According to DFT-HSE06, SnPtSc(101̄0) in P6₃mc, hexagonal (film thickness 7.8 Å) (remark: doubtful: it includes the strain energy of another functional's geometry) has a γ_surf of 1.69 J m⁻².
According to HSEsol+SOC, the (010) surface of TeO2 in Fdd2 (13.2 Å film) has a CBM depth below vacuum of 2.41 eV.
According to HISS, SnZnO₃(0 1 0) in Pnc2, orthorhombic (film thickness 11.7 Å) has an E_vac − E_VBM of 7.38 eV.
According to DFT-r2SCAN, a Ta substitutional on Nb (next to 1 In, 12 Mn and 3 Nb) in InMn₈Nb₃ in P3m1, trigonal (site fraction 1/9) (remark: doubtful: it includes the strain energy of another functional's geometry) has a substitutional energy of -0.20 eV.
According to DFT (LDA), the (110) surface of Ni5Ga4Al in P4/mmm (6.1 Å film) has a N(E) within ~0.2 eV of E_F of 0.602 states/eV per atom.
At the MACE-MPA-0 (machine-learned potential) level, a neutral As-on-Pb antisite defect (3-fold site) in Pb₂AsI in R3m, rhombohedral (28-atom cell, chemical potentials of the pure elements) shows a formation energy of 0.86 eV.
According to PET-OMAD-S (machine-learned potential), AlYC in Cmcm, orthorhombic has a shear modulus (VRH average) of 72.04 GPa, an E_Hill of 173.9 GPa, a ν_H of 0.207, a longitudinal wave speed c_L in a polycrystal of 6.625 km/s, a speed of sound (shear waves, polycrystal) of 4.025 km/s and a Debye temperature from elastic constants of 526.3 K.
At the AM05 level, Bi substituting for Ca (site 1 of 3) in breyite (CaSiO3) in P-1 (1 in 6) shows a net spin magnetic moment per cell of 0.999 Bohr magnetons and a largest single-site spin moment (m_max) of 0.575 Bohr magnetons.
According to SevenNet-0 (machine-learned potential), Ni₅Pt₂Fe₃ in P4/mmm, tetragonal has a stiffness matrix element C44 of 80.93 GPa, a ν_H of 0.384, a longitudinal wave speed c_L in a polycrystal of 5.141 km/s, a speed of sound (shear waves, polycrystal) of 2.232 km/s and a Debye temperature from elastic constants of 326.6 K.
According to vdW-DF-cx, GeScGaTe₄ in I4̄, tetragonal has an average electron effective mass of 0.46 mₑ.
At the DFT-r2SCAN level, Zn₂Y₃Si₄(1 1 0) in C2/m, monoclinic (film thickness 11.3 Å) shows a γ_surf of 1.32 J m⁻².
According to DFT-HSE06, a Lu substitutional on Ag in L1₂-ordered AgPt₃ (site fraction 1/8) has a N(E) within ~0.4 eV of E_F of 0.624 states/eV per atom.
According to HSE03, the (010) surface of Mn2TiS4 in C2/m (8.2 Å film) has a N(E) within ~0.2 eV of E_F of 0.177 states/eV per atom, a spin polarization near the Fermi level of 91.77 % and a largest single-site spin moment (m_max) of 4.108 Bohr magnetons.
At the DFT-r2SCAN level, a Te substitutional on Ag in chalcopyrite GaAgSe₂ (site fraction 1/8) shows a calculated largest E_g near the Fermi energy of 0.213 eV and a calculated HOMO-LUMO energy gap ΔE_HL of 0.000 eV. When undoped GaAgSe2 (I-42d) is measured, the band gap is 1.83 eV.
At the DFT-PBEsol level, Ru₆MnV₅ in Cmmm, orthorhombic (remark: not the ground state) shows a calculated energy band gap of 0.00 eV.
At the DFT-PBEsol level, Ga₄Ni₃Sr₃(112̄0) in R3m, rhombohedral (film thickness 10.3 Å) shows a γ_surf of 1.10 J m⁻².